Computed values

formula & symmetry & case & functional & remark & result & experiment \\
\hline
rock-salt ZnO & - & under biaxial strain of +0.5% in the (001) plane & PBE & - & calculated E$_g$ (direct) 2.048 eV & unstrained ZnO (wurtzite, P63mc): band gap = 3.35 eV (300 K, direct) \\
trigonal Zn$_2$SeTe & P3m1 & 6 GPa & PW91 & - & average volume per atom 24.1 Å^3/atom & - \\
tetragonal LaPdNiGe$_2$ & P4/nmm & - & PBE & - & maximum atom-resolved spin moment 0.000 Bohr magnetons & - \\
cubic Ni$_2$AgSn & Fm$\bar{3}$m & - & LDA & - & density of electronic states g(E) within roughly 0.2 eV on either side of the Fermi level 0.519 states/eV per atom; avg. Fermi velocity v$_F$ 6.628 10⁵ m/s; Hill shear modulus 36.99 GPa; polycrystalline Young's modulus (Hill) 103.7 GPa; second-order elastic constant C$_{11}$ 186.7 GPa; second-order elastic constant C$_{12}$ 169.5 GPa & - \\
Ba2LaSbO6 & C2/m & - & PET-OMat-S (machine-learned potential) & - & average volume per atom 16.6 Å^3/atom & - \\
hexagonal diamond Si & P63/mmc & -1% uniaxial strain along [1-100] & PW91 & - & average volume per atom 20.3 Å^3/atom & unstrained Si (Fd-3m): volume = 20.02 Å³/atom (diffraction) \\
orthorhombic GaLuO$_3$ & Imm2 & - & PBE & - & effective mass of electrons 0.30 m₀ & - \\
Ge$_2$SeTe & - & 2D form & rev-vdW-DF2 & - & EA 3.87 eV & - \\
tetragonal In$_5$GaP$_6$ & P$\bar{4}$m2 & under uniaxial strain of +1% in the [001] direction & PET-OMat-S+D3(BJ) (machine-learned potential) & - & average volume per atom 24.7 Å^3/atom & - \\
tetragonal ReMoO$_6$ & P42$_1$2 & - & PBE & - & density of electronic states g(E) within roughly 0.4 eV on either side of the Fermi level 0.164 states/eV per atom & - \\
Sn3SiO8 & Cmmm & - & PBEsol & without LO-TO splitting & maximum zone-center phonon frequency (no LO-TO splitting) 781 cm⁻¹ & - \\
Sc2Se2Te & I-4m2 & - & RPBE & without LO-TO splitting & maximum zone-center phonon frequency (no LO-TO splitting) 272 cm⁻¹ & - \\
monoclinic W$_2$Mo$_2$SSe$_7$ & Pm & under biaxial strain of +3% in the (001) plane & r²SCAN+D3(BJ) & - & a 5.856 Å; unit cell dimension b 3.382 Å; lattice parameter c 12.82 Å; D$_{calc}$ 7.486 g/cc; average nearest-neighbor distance ⟨d$_{NN}$⟩ 2.518 Å; minimum distance from S to its nearest neighbors 2.429 Å & - \\
monoclinic In$_3$Ga$_5$TeSe$_7$ & Cm & under biaxial strain of +0.8% in the (100) plane & MACE-MPA-0+D3(BJ) (machine-learned potential) & - & energy difference ΔE with respect to the unstrained lattice 1.021 meV atom⁻¹; half-trace of the in-plane stress tensor (compression negative) 0.735 GPa & - \\
tetragonal Rb$_3$TiF$_7$ & P4/mbm & - & HSE06 & - & calculated E$_g$ (direct) 4.971 eV & - \\
1H-CaAlSi & - & under biaxial strain of +0.5% in the (0001) plane & PBE & - & strain perpendicular to the (0001) plane -0.244 % & - \\
AlN & - & 2D form, under an in-plane biaxial strain of -1.6% & PET-OMat-S (machine-learned potential) & - & lowest Γ-point phonon frequency excluding acoustic modes (imaginary reported as negative) 358.7 cm⁻¹ & - \\
rhombohedral PtCoOSe & R3m & under uniaxial strain of +0.75% in the [1$\bar{1}$00] direction & PBE & - & average volume per atom 14.3 Å^3/atom & - \\
orthorhombic KYHf$_2$O$_6$ & Amm2 & - & PBEsol & - & D$_{calc}$ 7.115 g/cc; average nearest-neighbor distance ⟨d$_{NN}$⟩ 2.126 Å; a 8.174 Å; unit cell dimension b 5.688 Å; lattice parameter c 5.833 Å; average O-site bond length (first coordination sphere) 2.142 Å & - \\
orthorhombic MnFePtNi$_5$ & Immm & under uniaxial strain of +2% in the [001] direction & PBEsol & - & average volume per atom 11.5 Å^3/atom & - \\
ZrSi2O6 & C222 & - & r2SCAN & - & average volume per atom 17.1 Å^3/atom & - \\
rhombohedral TlBiS$_2$ & R$\bar{3}$m & -3.6% axial strain along [11$\bar{2}$0] at fixed cross-section & PET-OMat-S (machine-learned potential) & without LO-TO splitting & maximum zone-center phonon frequency (no LO-TO splitting) 245 cm⁻¹ & - \\
rhombohedral Al$_2$SeS & R3m & - & SevenNet-l3i5+D3(BJ) (machine-learned potential) & - & average volume per atom 22.7 Å^3/atom & - \\
monoclinic Y$_2$TaNbO$_8$ & C2 & - & HSE06 & - & calculated E$_g$ (direct) 5.490 eV & - \\
Ag & - & - & r2SCAN & - & average volume per atom 17.4 Å^3/atom & volume = 17.06 Å³/atom (diffraction) \\
cubic TaGe & F$\bar{4}$3m & - & PET-OMAD-S (machine-learned potential) & - & second-order elastic constant C$_{11}$ 114.2 GPa; second-order elastic constant C$_{12}$ 93.52 GPa; second-order elastic constant C$_{44}$ 0.21 GPa & - \\
WS2 & - & sheet, on the lattice of WSe2 & PBE & - & average nearest-neighbor distance ⟨d$_{NN}$⟩ 2.451 Å; thickness between the outermost atoms 3.057 Å; average S-site bond length (3 nearest neighbors) 2.451 Å & - \\
OsRuAl4 & C2/m & +3.6% shear strain between [010] and [100] & MS2 & doubtful: the gap is so narrow that the bands may be crossed or inverted & calculated E$_g$ (direct) 0.559 eV & - \\
hexagonal NbReS$_2$Te$_2$ & P$\bar{6}$m2 & - & PBE & doubtful: it includes the strain energy of another functional's geometry & formation energy from the elements -0.39 eV/atom & - \\
hexagonal Co$_9$Ni$_3$Zn$_2$P$_7$ & P$\bar{6}$ & - & PBE & - & average volume per atom 11.5 Å^3/atom & - \\
tetragonal Ba$_2$FeNbO$_6$ & P4/mmm & under biaxial strain of -3% in the (110) plane, other dimensions fixed & AM05 & not the ground state & density of electronic states g(E) within roughly 0.2 eV on either side of the Fermi level 0.259 states/eV per atom; spin polarization around the Fermi energy -36.59 %; maximum atom-resolved spin moment 2.971 Bohr magnetons; energy difference ΔE with respect to the unstrained lattice 24.02 meV atom⁻¹; half-trace of the in-plane stress tensor (compression negative) -10.32 GPa & - \\
Cs2RbAgF6 & Fm-3m & - & rSCAN & - & density of electronic states g(E) within roughly 0.2 eV on either side of the Fermi level 1.001 states/eV per atom & - \\